DFT results

formula	space group	method	calculated electronic band gap [eV]	experimental value
Ta2V4O9	P-3c1	HSE06	2.26	-
TaSbO4	Pnna	HSE06	4.18	TaSbO4 (Pna21): band gap 3.7 eV (powder, diffuse reflectance)